Calculated properties

Q: What does PET-MAD-S 1.6 (machine-learned potential) give for trigonal RbLiCdF6 [P312]?
A: The elastic stiffness constant C44 is 13.43 GPa, the polycrystalline Poisson's ratio ν (Hill average) is 0.302, the longitudinal sound velocity vl (polycrystalline) is 3.418 km s⁻¹, the polycrystalline shear wave velocity is 1.820 km s⁻¹ and the Debye characteristic temperature from elastic data is 235.1 K.

Q: What does PET-MAD-S 1.6 (machine-learned potential) give for ZnCd2C3N6 [C2/m] (+2% biaxial strain in the (010) plane)?
A: The strain energy is 6.276 meV per atom and the mean in-plane stress σ∥ (positive = tensile) is 4.035 GPa.

Q: What does GGA-PBEsol give for monoclinic Li2Al2Se3Te [C2]?
A: The conduction-band effective mass is 0.35 m_e.

Task: estimate the GGA-PBEsol result for Pt [R-3m].
Answer: mean density of states in a window of roughly ±0.2 eV centred on EF 1.829 states/eV per atom, average electron speed at the Fermi level 3.490 10⁵ m/s, unscreened plasma energy averaged over polarisation directions 7.391 eV, unscreened plasma energy in the basal plane 7.861 eV, Drude plasma energy ħω_p along the c axis 6.348 eV and direction-averaged ρλ 4.272 10⁻¹⁶ Ω m²
Experimentally, Pt (Fm-3m) has a plasma energy of 6.6 eV (300 K, infrared Drude fit) and a plasma energy of 5.15 eV (Drude fit by eye to infrared optical constants). Experimentally, Pt (fcc, Fm-3m) has a plasma energy of 5.15 eV (optical).

Task: estimate the r²SCAN result for tetragonal Al5As2Sb3 [I-4m2] (+2% biaxial strain in the (001) plane, other dimensions held).
Answer: strain energy 9.084 meV per atom and mean in-plane stress σ∥ (positive = tensile) 2.611 GPa

Task: estimate the AM05 result for rock-salt gallium nitride.
Answer: theoretical Eg^dir 2.821 eV
In experiments on GaN (wurtzite, P63mc), the band gap is 3.39 eV (298 K).

Task: estimate the BEEF-vdW result for tetragonal Sc2HfCu [P4/mmm] (-1% uniaxial strain along [001]).
Answer: atomic volume 20.2 Å³ per atom

Q: What does LDA (VWN) give for HfMn2O6 [P-31m] (remark: not the ground state)?
A: The theoretical energy gap is 0.88 eV.